Simulation summary

According to rev-vdW-DF2, Ni2SSe in P3m1, No. 156 has a mass density of 5.707 g cm⁻³, an avg. NN distance rNN of 2.226 angstrom, a lattice constant a of 3.610 angstrom, a c of 17.67 angstrom and a d_avg (Ni site to first-shell neighbours) of 2.275 angstrom. According to PBEsol, Ag2S in Cmcm (+2.4% biaxial strain in the (100) plane) has a lattice constant a of 4.572 angstrom, a cell parameter along the b axis of 7.105 angstrom, a c of 7.370 angstrom, a mass density of 6.875 g cm⁻³, an avg. NN distance rNN of 2.412 angstrom and a smallest first-neighbour distance of silver of 2.383 angstrom. Experimentally, unstrained Ag2S (acanthite, III, monoclinic, P21/c) has a density of 7.248 g/cm³ (298 K, X-ray density). At the PBE level, Fe6Co in C2/m (-0.8% biaxial strain in the (001) plane) shows a net magnetic moment μ of 2.31 μB per atom. At the PBEsol level, LaBN2 in P-1, No. 2 (+3% biaxial strain in the (010) plane) shows a longest La–X distance (X = first-shell neighbor) of 3.025 angstrom and a (010) out-of-plane strain of -2.577 %. According to PBE, the indium gallium arsenide In5GaAs6 in P3m1, No. 156 has a mass density of 5.279 g cm⁻³, an avg. NN distance rNN of 2.630 angstrom, a lattice constant a of 4.316 angstrom, a c of 21.32 angstrom and a mean distance d_avg of the 4 nearest atoms from the As site of 2.651 angstrom. At the PBE level, L12 Ni3Ge in Pm-3m, No. 221 shows a lattice constant a of 3.579 angstrom, a mass density of 9.011 g cm⁻³ and an avg. NN distance rNN of 2.530 angstrom. Experiment gives Ni3Ge (Pm-3m) a = 3.57 Å (ordered Cu3Au type). At the PBEsol level, Cd2MnO4 in Fmmm (at 7.5 GPa) shows a cell volume per atom of 10.8 Å³ per atom. At the rev-vdW-DF2 level, MoTaSe2Te2 in P-6m2, No. 187 shows a cell volume per atom of 23.5 Å³ per atom. According to r2SCAN, Sn9Si3O16 in C222, No. 21 has a formation energy from the elements of -1.83 eV atom⁻¹. At the LDA level, zincite (ZnO) shows a polycrystalline shear modulus in the Voigt-Reuss-Hill approximation of 40.10 GPa, an E_Hill of 111.4 GPa, a second-order elastic constant C11 of 225.6 GPa, a second-order elastic constant C12 of 149.5 GPa and a second-order elastic constant C13 of 132.7 GPa. In experiments on it, the shear modulus is 45 GPa (hexagonal, polycrystal, 293 K), the Young's modulus is 119 GPa (ceramic, 298 K, 0.5% porosity), the C11 is 210 GPa (single crystal), the C12 is 117.7 GPa (wurtzite, 298 K) and the C13 is 104 GPa (zincite, single crystal, 298 K). According to CHGNet 0.3.0 (machine-learned potential), HfTiO2 in P321 has a lowest optical-branch frequency at the BZ center (negative for an imaginary mode) of -97.83 cm⁻¹. At the optB88-vdW level, SiSSe in P3m1, No. 156 shows a computed energy gap of 0.70 eV. At the PBE level, the calcium titanium niobium oxide Ca2TiNbO6 in P4/mmm, No. 123 shows a mass density of 4.239 g cm⁻³, an avg. NN distance rNN of 2.109 angstrom, a lattice constant a of 3.959 angstrom, a c of 7.922 angstrom and a mean distance d_avg of the 12 nearest atoms from the Ca site of 2.804 angstrom. According to PBE, In3B5As8 in Pm, No. 6 has an electronic DOS in a window of about ±0.4 eV centered on the Fermi energy of 0.238 states/eV per atom. At the r2SCAN level, AlB5P6 in P-62m, No. 189 shows a computed lowest direct bandgap of 0.894 eV. At the PBEsol level, Pb2SnTiS6 in Amm2 shows an orientationally averaged effective hole mass (harmonic average) of 1.457 m₀. At the SevenNet-l3i5+D3(BJ) (machine-learned potential) level, Al3NP2 in P3m1, No. 156 (-3% biaxial strain in the (0001) plane) shows an E_strain of 14.53 meV atom⁻¹ and an avg. in-plane stress (+ = tension) of -4.811 GPa. According to PBE, Cs2ClBr in P4mm (-0.5% biaxial strain in the (001) plane) has a cell volume per atom of 39.3 Å³ per atom. According to PBEsol, hawleyite (CdS) (+1.5% biaxial strain in the (110) plane) (remark: without LO-TO splitting) has a maximum zone-center phonon frequency (no LO-TO splitting) of 230 cm⁻¹. In experiments on CdS (F-43m), the highest zone-centre phonon is 246 cm⁻¹ (film, 4.1 nm, 100 K, in situ resonant Raman). At the PET-OMAD-S (machine-learned potential) level, Sn4SSe3 in P4/mmm, No. 123 shows a lowest optical-branch frequency at the BZ center (negative for an imaginary mode) of -51.61 cm⁻¹. According to PET-OMat-S (machine-learned potential), rock salt InAs has a cell volume per atom of 23.8 Å³ per atom. In the lab, InAs (F-43m) shows a volume of 27.79 Å³/atom (diffraction). According to PET-MAD-S 1.6+D3(BJ) (machine-learned potential), YScAl2N4 in Pmm2 has a cell volume per atom of 10.6 Å³ per atom. At the PBEsol level, the magnesium zinc oxide MgZnO2 in P3m1, No. 156 (+3% biaxial strain in the (0001) plane, other dimensions held) shows an avg. NN distance rNN of 2.014 angstrom, a smallest first-neighbour distance of magnesium of 2.011 angstrom and a longest Mg–X distance (X = first-shell neighbor) of 2.027 angstrom. According to revPBE, the lanthanum titanium tantalum oxide LaTi2TaO8 in I-4m2, No. 119 has a computed lowest direct bandgap of 2.574 eV.